{"formula": "LaScCu2", "sg": "P4/mmm", "xc": "BEEF-vdW", "cell volume per atom [Å3/atom]": 20.9}
{"formula": "orthorhombic Ba2HfOS3", "sg": "Immm", "xc": "MS1", "cell volume per atom [Å3/atom]": 24.3}
{"formula": "cubic Rh3Zn", "sg": "Pm-3m", "xc": "HSE06", "cell volume per atom [Å3/atom]": 13.6}
{"formula": "tetragonal Rh5Cd", "sg": "P4/mmm", "case": "ε_[110] = +1.2%, uniaxial", "xc": "PET-OMAD-S (machine-learned potential)", "cell volume per atom [Å3/atom]": 14.3}
{"formula": "orthorhombic CdZn3S4", "sg": "Amm2", "xc": "r²SCAN", "cell volume per atom [Å3/atom]": 20.9}
{"formula": "tetragonal LaRuSi", "sg": "P4/nmm", "xc": "r2SCAN+SOC", "cell volume per atom [Å3/atom]": 21.6, "lab value": "volume 20.92 Å³/atom (diffraction)"}
{"formula": "NaTlO2", "sg": "R3m", "xc": "PET-OMAD-S (machine-learned potential)", "cell volume per atom [Å3/atom]": 13.9}
{"formula": "orthorhombic AgC4N3", "sg": "Ima2", "xc": "rVV10", "cell volume per atom [Å3/atom]": 15.4}
{"formula": "tetragonal Tl2MgGeS4", "sg": "I-42m", "xc": "SCAN+rVV10", "cell volume per atom [Å3/atom]": 23.9}
{"formula": "Ti2Rh2Co3Ni", "sg": "Fmmm", "case": "-1.2% uniaxial strain along [001]", "xc": "PBEsol", "cell volume per atom [Å3/atom]": 11.9}
{"formula": "monoclinic In3GaAlAs5", "sg": "Cm", "case": "under 4 GPa pressure", "xc": "r²SCAN", "cell volume per atom [Å3/atom]": 24.6}
{"formula": "cubic CrFe4Co", "sg": "F-43m", "xc": "PET-OMat-S (machine-learned potential)", "cell volume per atom [Å3/atom]": 11.7}
{"formula": "BaAu2Si", "sg": "Pmmn", "xc": "optB88-vdW", "cell volume per atom [Å3/atom]": 25.3}
{"formula": "HfZrCu2", "sg": "P4mm", "xc": "HSE06", "cell volume per atom [Å3/atom]": 17.3}
{"formula": "MgZrCuZn", "sg": "F-43m", "xc": "WC", "cell volume per atom [Å3/atom]": 16.1}
{"formula": "hexagonal Cs2CdZnP2", "sg": "P-6m2", "xc": "LDA", "cell volume per atom [Å3/atom]": 28.4}
{"formula": "orthorhombic Cu2In", "sg": "Cmcm", "xc": "SOGGA11", "cell volume per atom [Å3/atom]": 16.4}
{"formula": "trigonal Sn3S2Se4", "sg": "P3m1", "case": "ε_[0001] = +1%, uniaxial", "xc": "HSE06+D3(BJ)", "cell volume per atom [Å3/atom]": 23.8}
{"formula": "tetragonal CaAgAl6", "sg": "P4/mmm", "xc": "r2SCAN+SOC", "cell volume per atom [Å3/atom]": 19.9}
{"formula": "trigonal TiPt2S2Se4", "sg": "P3m1", "case": "under 4 GPa pressure", "xc": "r2SCAN+D3(BJ)", "cell volume per atom [Å3/atom]": 19.1}
{"formula": "tetragonal CrPb2", "sg": "I4/mmm", "xc": "HSE06", "remark": "not the ground state; doubtful: it relaxed to a cell whose proportions differ from the given one's by over 8%", "cell volume per atom [Å3/atom]": 25.8}
{"formula": "Mg3Sc3Rh2", "sg": "P-62m", "xc": "MS-PBEl", "cell volume per atom [Å3/atom]": 20.2}
{"formula": "orthorhombic InGaPSb", "sg": "Pmm2", "case": "+1% equibiaxial strain in (100)", "xc": "r²SCAN", "cell volume per atom [Å3/atom]": 27.6}
{"formula": "trigonal BaPBiO6", "sg": "P312", "xc": "r²SCAN", "cell volume per atom [Å3/atom]": 14.6}